{"compound": "CoCu intermetallic", "space_group": "P6̄m2, hexagonal", "method": "PBEsol", "magnetic moment per atom [Bohr magnetons per atom]": 0.79}
{"compound": "MoSeTe", "space_group": "R3m, rhombohedral", "method": "MACE-MPA-0+D3(BJ) (machine-learned potential)", "bulk elastic modulus [GPa]": 53}
{"compound": "Al₃Sn intermetallic", "space_group": "I4/mmm, tetragonal", "system": "neutral Sn-site vacancy, calculated in a cell of 32 atoms", "method": "PBE+D3(BJ)", "DOS within ~0.4 eV of EF [states/eV per atom]": 0.438}
{"compound": "TaPtS4", "system": "sheet", "method": "PBEsol", "work function φ [eV]": 5.17}
{"compound": "niobium carbide", "space_group": "P6₃/mmc, hexagonal", "method": "SCAN", "DOS within ~0.4 eV of EF [states/eV per atom]": 0.423}
{"compound": "H₂FeO₂", "space_group": "P3̄m1, trigonal", "system": "ultrathin sheet, number of layers: 1", "method": "r²SCAN+rVV10", "magnetic moment per atom [Bohr magnetons per atom]": 0.80}
{"compound": "2H-WSSe", "method": "PBE", "CBM effective mass [m₀]": 0.52}
{"compound": "InAlPSb", "space_group": "R3m, rhombohedral", "system": "(112̄0) slab, 6.5 Å thick film", "method": "r2SCAN", "average nearest-neighbor distance [Å]": 2.466, "film thickness (nucleus to nucleus) [Å]": 4.919, "minimum interatomic distance [Å]": 2.303}
{"compound": "Ga2PAs", "space_group": "P3m1", "method": "PBE", "V/N [A^3/atom]": 22.2}
{"compound": "InGaSSe", "space_group": "P6̄m2, hexagonal", "system": "Sb substitutional on Se, substituted fraction x = 1/8", "method": "rVV10", "unit cell dimension a [Å]": 3.935, "unit-cell edge length c [Å]": 16.15, "average distance from the dopant site to its 3 nearest neighbors [Å]": 2.617, "change in cell volume per atom [%]": 1.392}
{"compound": "aluminum antimonide", "space_group": "F4̄3m, cubic", "system": "(110) slab, 13.1 Å thick film", "experiment": "bulk AlSb (F-43m): band gap = 1.6 eV", "method": "HSE06@PBE", "computed energy band gap [eV]": 1.16}
{"compound": "ZnTiO₂Cl₂", "space_group": "Pmm2, orthorhombic", "system": "ultrathin sheet, 3-layer", "method": "LDA+U", "remark": "doubtful", "ionisation energy [eV]": 5.86}
{"compound": "InGaAsP", "space_group": "Pmc2₁, orthorhombic", "system": "(010) slab, 21.5 Å thick film", "method": "PW91", "ionisation energy [eV]": 4.87}
{"compound": "magnesium tin antimonide Mg₁₄SnSb", "space_group": "Amm2, orthorhombic", "method": "PBEsol", "remark": "doubtful", "DOS within ~0.4 eV of EF [states/eV per atom]": 0.383}
{"compound": "niobium tungsten selenide NbW₃Se₈", "space_group": "Pmm2, orthorhombic", "system": "neutral Se-site vacancy (site 4 of 4), calculated in a cell of 24 atoms", "method": "r²SCAN+rVV10", "remark": "doubtful: the average over energy may be far from the value at the Fermi level itself, and can even change the other way", "DOS within ~0.4 eV of EF [states/eV per atom]": 0.156}
{"compound": "In₂AlP₂Sb", "space_group": "P3̄m1, trigonal", "system": "neutral Al-site vacancy, calculated in a cell of 24 atoms", "method": "r2SCAN", "average nearest-neighbor outward relaxation at the defect site [Å]": 0.126, "largest host-atom relaxation distance [Å]": 0.126}